When undoped InGaZnO4 (R-3m) is measured, the band gap is 3.27 eV (powder, optical gap). According to DD-r2SCANH, a vanadium-on-indium substitution in indium gallium zinc oxide (InGaZnO4) in R3m (1 of 4 replaced) (remark: doubtful) has a calculated widest gap near the Fermi level of 3.570 eV.